DFT results

Within HSE06@PBE, ordered Ge0.375Si0.625 (Cm) is found to have a calculated smallest direct gap of 1.418 eV.
Within PBE0, Hg2Cd2S3Se (P3m1) is found to have a calculated smallest direct gap of 1.287 eV.
Within hybrid DFT (HSE06), a sheet of potassium fluoride (KF) is found to have a calculated smallest direct gap of 6.624 eV.
Within DFT-PBEsol, ordered Mg0.5Zn0.5O (P3m1) is found to have a calculated smallest direct gap of 1.692 eV. In experiments on Mg0.5Zn0.5O (alloy, P63mc), the band gap is 4.5 eV (film).